DFT results

formula, space group, case, experiment, theory, remark, result
NaHgBiF6, P3, "neutral F vacancy (next to 1 Bi, 8 F, 2 Hg and 1 Na), 27-atom cell", -, TASK, -, calculated largest spacing between adjacent energy levels near the Fermi level 2.362 eV; calculated ε(lowest unoccupied) − ε(highest occupied) 1.333 eV
As1 Ga3 P1 Sb1, "P-4m2, No. 115", -, -, HSE03, -, calculated largest spacing between adjacent energy levels near the Fermi level 0.858 eV; calculated ε(lowest unoccupied) − ε(highest occupied) 0.858 eV
Sn2Ge3SiN8, R3m, -, -, SCAN+rVV10, -, calculated largest spacing between adjacent energy levels near the Fermi level 1.880 eV; calculated ε(lowest unoccupied) − ε(highest occupied) 1.880 eV
YAlGeO5, Pbam, "Sb substituting for Ge, 1 in 4", -, HSE06, -, calculated largest spacing between adjacent energy levels near the Fermi level 2.550 eV; calculated ε(lowest unoccupied) − ε(highest occupied) 1.453 eV; total spin moment per cell 1 Bohr magnetons; maximum local spin moment 0.141 Bohr magnetons
Cr5 K1 S8, "C2/m, No. 12", "neutral K self-interstitial, cell size N_atoms = 28", -, r²SCAN+rVV10, not the ground state, calculated largest spacing between adjacent energy levels near the Fermi level 0.912 eV; calculated ε(lowest unoccupied) − ε(highest occupied) 0.000 eV
orthorhombic perovskite lanthanum indium oxide, -, -, -, optB86b-vdW, -, calculated largest spacing between adjacent energy levels near the Fermi level 2.918 eV; calculated ε(lowest unoccupied) − ε(highest occupied) 2.918 eV
O1 S2 Y2, "P21/c, No. 14", "P on the S site (5-fold site), 1 of 16 replaced", -, optPBE-vdW, -, calculated largest spacing between adjacent energy levels near the Fermi level 1.621 eV; calculated ε(lowest unoccupied) − ε(highest occupied) 0.481 eV
Ba4 Ge1 I2 Te1, "P2/m, No. 10", "Si on the Ge site, 1 of 4 replaced", -, HSE06, -, calculated largest spacing between adjacent energy levels near the Fermi level 0.426 eV; calculated ε(lowest unoccupied) − ε(highest occupied) 0.426 eV
Al1 N4 Sc2 Y1, "R-3m, No. 166", "neutral antisite Sc on the Y sublattice, cell size N_atoms = 32", -, ωB97X, -, calculated largest spacing between adjacent energy levels near the Fermi level 5.726 eV; calculated ε(lowest unoccupied) − ε(highest occupied) 5.726 eV
MgV4O10, P-1, "neutral O vacancy (site 3 of 5), 30-atom cell", -, HSE06, -, calculated largest spacing between adjacent energy levels near the Fermi level 2.173 eV; calculated ε(lowest unoccupied) − ε(highest occupied) 2.173 eV; total spin moment per cell 6 Bohr magnetons; maximum local spin moment 1.559 Bohr magnetons
N1 Nb1 O2 Sr1, "P4mm, No. 99", "As on the N site, 1 of 8 replaced", "undoped N1 Nb1 O2 Sr1 (alloy, I4/mcm): band gap 1.9 eV (optical absorption edge)", HSE06, -, calculated largest spacing between adjacent energy levels near the Fermi level 2.072 eV; calculated ε(lowest unoccupied) − ε(highest occupied) 2.072 eV
Al4 As3 In2 Sb3, "Cm, No. 8", -, -, HISS, -, calculated largest spacing between adjacent energy levels near the Fermi level 1.440 eV; calculated ε(lowest unoccupied) − ε(highest occupied) 1.440 eV; VRH shear modulus G 36.44 GPa; VRH Young's modulus 91.86 GPa; Poisson's ratio (Hill) 0.260; empirical Vickers hardness estimate 5.503 GPa
cubic barium zirconium oxide, "Pm-3m, No. 221", "Br on the O site, 1 of 24 replaced", "undoped BaZrO3 (cubic perovskite, Pm-3m): band gap 5.3 eV", DSH, -, calculated largest spacing between adjacent energy levels near the Fermi level 4.428 eV; maximum local spin moment 0.150 Bohr magnetons
In1 N1 Ti3, "Pm-3m, No. 221", -, -, HSE06, doubtful, calculated largest spacing between adjacent energy levels near the Fermi level 0.312 eV
Al4PAs3, Pmn21, "neutral As vacancy (site 3 of 3), 32-atom cell", -, LDA, doubtful, calculated largest spacing between adjacent energy levels near the Fermi level 0.498 eV
Al1 Ga2 N3, "Pm, No. 6", -, "Al1 Ga2 N3 (alloy, P63mc): band gap 4.09 eV (film, photoluminescence peak)", r2SCAN, -, calculated largest spacing between adjacent energy levels near the Fermi level 2.870 eV; calculated ε(lowest unoccupied) − ε(highest occupied) 2.870 eV